First-principles data

formula  symmetry  functional  result  experiment
ScP5O14  Pnma  r²SCAN  net magnetic moment μ 0.00 Bohr magnetons per atom  -
bixbyite Y2O3  -  r2SCAN+rVV10  shear modulus 66 GPa; tensile modulus 173 GPa  shear modulus 66.3 GPa (single crystal, 295 K, Brillouin spectroscopy), Young's modulus 173 GPa (cubic)